HSE06+D3(BJ) gives rhombohedral GaS in #166 (-1.5% axial strain along [0001] at fixed cross-section) a computed band-gap energy of 2.3 eV. In experiments on GaS (3-layer polytype, R-3m), the band gap is 2.55 eV (film, room-temperature photoluminescence).
PET-OMat-S (machine-learned potential) predicts that CoPtBr6 in R-3 has an atomic volume of 26 Å³ per atom.
DFT (LDA) gives LiSrN in P42/mmc a computed direct band gap of 0.855 eV.
DD-r2SCANH+SOC gives tetragonal Ga2Te5 in #87 a computed direct band gap of 1.631 eV. As measured, Ga2Te5 (I4/m) has a smallest direct gap of 1.36 eV (film, optical absorption corrected for scattering).
DFT-r2SCAN gives orthorhombic CoIrMoW in #47 ((001)-plane biaxial strain: +1.2%) a maximum first-shell bond length around cobalt of 2.720 Å and an out-of-plane strain normal to (001) of -0.930 %.
DFT-PBEsol gives Lu2PtAl in Amm2 a VRH Poisson's ratio of 0.379, a speed of sound (longitudinal, polycrystalline) of 3.312 km s⁻¹, a transverse sound velocity v_t of the polycrystalline aggregate of 1.463 km s⁻¹ and a Debye temperature (elastic) of 176.7 K.
DFT-HSE06 gives tetragonal IrRu2Sc3 in #123 an enthalpy of formation of -0.9 eV/atom.
DFT-PBEsol gives tetragonal SbSnZn4 in #123 a ρλ along the c-axis of 45.97 10⁻¹⁶ Ω m², a VRH Poisson's ratio of 0.325, a speed of sound (longitudinal, polycrystalline) of 3.705 km s⁻¹, a transverse sound velocity v_t of the polycrystalline aggregate of 1.885 km s⁻¹ and a Debye temperature (elastic) of 227.6 K.